DFT results

We ran GGA-PBEsol on TaTiMo$_2$P$_4$ (Amm2, #38) and found that its mean atomic volume is 14.6 A^3/atom.
When RbKTl$_2$BrCl$_3$ (Pm, #6) is calculated with r²SCAN, the mean atomic volume is 34.7 A^3/atom.
We ran r2SCAN+D3(BJ) on trigonal elemental selenium (-2.25% (10$\bar{1}$0) biaxial strain) and found that its mean atomic volume is 27.0 A^3/atom. Experiment gives unstrained Se (P3121) a volume of 26.10 Å³/atom (diffraction).
When Mg$_2$NiPd (Fm$\bar{3}$m, #225) (cell parameters taken from Mg$_2$NiCu) is calculated with optPBE-vdW, the net magnetization is 0.00 μ_B/atom.
We ran GW (G0W0@PBE) on Ca$_4$AsP$_{11}$ (P1, #1) (-2% (100) biaxial strain) and found that its calculated lowest direct bandgap is 1.954 eV.
We ran HISS on AgGaCl$_3$Br (P1, #1) (remark: without LO-TO splitting) and found that its highest-frequency Γ mode without LO–TO splitting is 374 cm⁻¹.
When BaAg3Ga (I4mm) is calculated with PET-OMAD-S (machine-learned potential), the C$_{44}$ is 18.86 GPa, the Γ-point frequency of the computational cell's topmost phonon branch is 174.2 cm⁻¹, the VRH Poisson's ratio is 0.381, the longitudinal wave velocity of the polycrystalline aggregate is 3.147 km/s, the polycrystalline shear wave velocity is 1.382 km/s and the Debye characteristic temperature from elastic data is 163.0 K.
When ZrPdCuSn (F-43m) is calculated with r²SCAN, the mean atomic volume is 17.2 A^3/atom.
When Cs2CaCdSb2 (P-4m2) is calculated with GGA-PBEsol, the frequency of the lowest Γ-point optical mode (negative values denote imaginary frequencies) is 48.20 cm⁻¹.
We ran vdW-DF3-opt1 on Ba$_3$Sr$_5$Si$_{16}$ (Pm, #6) (remark: doubtful: it includes the strain energy of another functional's geometry) and found that its ΔH$_f$ is -0.36 eV per atom.
We ran GGA-PBEsol on CaInVF$_6$ (P312, #149) and found that its a-axis lattice constant is 5.677 angstrom, its mass per unit volume is 3.393 g/cm³ and its mean nearest-neighbour (NN) spacing is 2.065 angstrom.
When CdZn3Se3Te (Pmm2) is calculated with GGA-PBEsol, the electron effective mass m* is 0.07 m₀.